We ran LDA on As₂ScY (P4/mmm, No. 123) and found that its volume per atom is 21.3 Å3/atom.
When Ga₅InP₆ (R3, No. 146) is calculated with PBEsol, the volume per atom is 20.9 Å3/atom.
When B₃InN₂P₂ (Pmm2, No. 25) is calculated with PBEsol+D3(BJ), the volume per atom is 12.9 Å3/atom.
When ordered Ge₀.₆Si₀.₄ (R3m, No. 160) is calculated with PBE, the volume per atom is 22.3 Å3/atom.
When MoSSe (P-3m1, No. 164) (under biaxial strain of -1.5% in the (0001) plane) is calculated with GFN1-xTB (tight binding) (remark: doubtful: it relaxed to a cell whose proportions differ from the given one's by over 8%), the volume per atom is 18.6 Å3/atom.
When ordered Hf₀.₅Zr₀.₅O₂ (P-4m2, No. 115) is calculated with revPBE, the volume per atom is 11.7 Å3/atom.
We ran PBEsol on ilmenite-type MnO₃Sn (R-3, No. 148) and found that its volume per atom is 11.9 Å3/atom. When it is measured, the volume is 12.02 Å³/atom (diffraction).
We ran PBE+D3(BJ) on NbS₈W₃ (Pmm2, No. 25) (under biaxial strain of -0.5% in the (010) plane) and found that its volume per atom is 17.5 Å3/atom.
We ran SevenNet-0 (machine-learned potential) on LaThW2B8 (Amm2) and found that its volume per atom is 11.5 Å3/atom.
We ran PET-MAD-S 1.6 (machine-learned potential) on CoGe2 (Cmce) (-0.5% uniaxial strain along [010]) and found that its volume per atom is 14.0 Å3/atom.
When ordered CaS₀.₅Se₀.₅ (P-6m2, No. 187) is calculated with PET-OMat-S (machine-learned potential), the volume per atom is 30.4 Å3/atom.
We ran PBEsol on PbZn4SeTe4 (R3m) and found that its volume per atom is 29.5 Å3/atom.
When CoSn (Pm-3m) is calculated with SevenNet-l3i5 (machine-learned potential), the volume per atom is 15.7 Å3/atom.
We ran r2SCAN on akimotoite (MgO₃Si) (R-3, No. 148) (pressurized to 2.5 GPa) and found that its volume per atom is 8.6 Å3/atom. In experiments on MgO3Si (R-3) at ambient pressure, the volume is 8.75 Å³/atom (diffraction).
We ran PET-OMat-S (machine-learned potential) on ordered In₀.₂₅Ga₀.₂₅Al₀.₅Sb (Cm, No. 8) (+1% axial strain in the [001] direction) and found that its volume per atom is 31.8 Å3/atom.
We ran MS2 on B20 CoSi (P2₁3, No. 198) and found that its volume per atom is 10.5 Å3/atom.
When Ba2BiTaO6 (Pmm2) is calculated with SevenNet-0 (machine-learned potential), the volume per atom is 18.3 Å3/atom.
We ran PET-OMAD-S (machine-learned potential) on ordered Al₀.₅In₀.₅N (P3m1, No. 156) and found that its volume per atom is 12.1 Å3/atom.
We ran CHGNet 0.3.0 (machine-learned potential) on C11b AlCr₂ (I4/mmm, No. 139) and found that its volume per atom is 12.6 Å3/atom.
We ran PBE+D3(BJ) on ordered W₀.₅Mo₀.₅S₂ (Pm, No. 6) and found that its volume per atom is 17.3 Å3/atom.
When AlGa₂N₃ (P3m1, No. 156) (+2.4% axial strain in the [11-20] direction) is calculated with PET-MAD-S 1.6+D3(BJ) (machine-learned potential), the volume per atom is 11.1 Å3/atom.
When NiTi2S2Se2 (Cm) (-1% uniaxial strain along [100]) is calculated with PET-OMat-S (machine-learned potential), the volume per atom is 17.2 Å3/atom.
We ran PBEsol on MnN₂Na₄S (P4/mmm, No. 123) (pressurized to 3 GPa) and found that its volume per atom is 14.4 Å3/atom.
We ran r2SCAN on α-PbO2-type GeO₂ and found that its volume per atom is 9.1 Å3/atom. Experiment gives GeO2 (P42/mnm) a volume of 9.22 Å³/atom (diffraction).
We ran MACE-MPA-0 (machine-learned potential) on Cl₈Hf₃Na₂ (R3m, No. 160) (under biaxial strain of +3% in the (11-20) plane) and found that its volume per atom is 24.7 Å3/atom.
When O₇Rb₂V₂Zn (Cc, No. 9) is calculated with PBE+U, the volume per atom is 21.1 Å3/atom.
We ran PW91 on NZr (P6₃/mmc, No. 194) and found that its volume per atom is 12.2 Å3/atom. Experiment gives NZr (Fm-3m) a volume of 11.99 Å³/atom (diffraction).
We ran PBEsol on Cd2SeTe (P3m1) (+1.5% biaxial strain in the (0001) plane) and found that its volume per atom is 31.4 Å3/atom.
When Au (Im-3m) is calculated with PBEsol, the volume per atom is 17.1 Å3/atom. As measured, Au (Fm-3m) has a volume of 16.96 Å³/atom (diffraction).
We ran PET-OMat-S (machine-learned potential) on ordered Ta₀.₅Nb₀.₅Co₃ (P-6m2, No. 187) (+2.4% axial strain in the [0001] direction) and found that its volume per atom is 12.2 Å3/atom.
When CoPdNi2Si8 (Cm) (-1.6% biaxial strain in the (001) plane) is calculated with PBEsol, the volume per atom is 13.3 Å3/atom.
We ran EAM (force field) on Co₂Fe₃Ti (Cmmm, No. 65) and found that its volume per atom is 12.2 Å3/atom.